First-principles data

ordered Ga2.5Al0.5BN4 (P3m1, trigonal), at 6 GPa by CAM-B3LYP → calculated direct band gap 7.389 eV
C10H8BrN3O2 (P21/m, monoclinic), biaxially strained by -1% in the (001) plane by evGW@r2SCAN → calculated direct band gap 5.629 eV
ordered Cd0.4Mg0.6S0.6Se0.4 (Imm2, orthorhombic) by HSE06 hybrid DFT → calculated direct band gap 2.832 eV
ZnN2O6 (Pa-3, cubic), -1.6% uniaxial deformation along [110] by HSE06@PBE → calculated direct band gap 5.556 eV
Sr2GeO2Te2 (C2/m, monoclinic) by HSE06 hybrid DFT → calculated direct band gap 1.453 eV
strontium copper oxide SrCu2O2 (I41/amd, tetragonal), biaxially strained by +1.5% in the (110) plane by DD-RSH-CAM → calculated direct band gap 4.011 eV; vs observed: unstrained SrCu2O2 (I41/amd): band gap 3.34 eV (polycrystal, spectroscopic ellipsometry)
CaOF (C2/m, monoclinic), +3.6% biaxial strain parallel to (001), zero out-of-plane strain by HSE06 hybrid DFT → calculated direct band gap 5.998 eV, direction-averaged in-plane stress σip (positive for tension) 6.103 GPa
lead scandium bismuth oxide Pb2ScBiO6 (Fm-3m, cubic), lattice fixed to that of Pb2ScNbO6 by HSE06 hybrid DFT → calculated direct band gap 3.723 eV, direction-averaged hole mass mh (harmonic mean) 0.592 mₑ